Compound, Space group, Case, Method, Remark, Result, lab value
C10H14N4O3, "P-1, triclinic", -, DFT (LDA), doubtful, hole effective mass (harmonic mean over directions) 7.506 m_e, -
AuCu3, "I4/mmm, tetragonal", -, EAM (force field), -, V/N 13.0 A^3/atom, AuCu3 (Pm-3m): volume = 13.08 Å³/atom (diffraction)
Au2Pb, Fm-3m, -, BLYP, -, formation energy per atom 0.19 eV atom⁻¹, "Au2Pb (MgCu2 type (C15), Fd-3m): formation enthalpy = -1.2 kJ/mol, or -0.0043 eV/atom (298 K)"
MgV2O5, "Cmcm, orthorhombic", -, DFT (PBEsol), -, V/N 10.9 A^3/atom, -
GaAl4Sb5, "I-4m2, tetragonal", -, DFT (r2SCAN), -, polycrystalline transverse sound velocity 2.725 km/s; θ_D from the mean sound velocity 291.9 K, -
ScWN3, "C2/m, monoclinic", using the YWN3 cell parameters, hybrid DFT (HSE06), -, calculated smallest direct gap 1.540 eV, -
Ca2Au2Cd3, "C2/m, monoclinic", -, DFT (r2SCAN), -, formation energy per atom -0.56 eV atom⁻¹, -
Co2Sn3, "P6_3/mmc, hexagonal", -, PBEsol+DMFT, -, calculated band gap 0.00 eV, -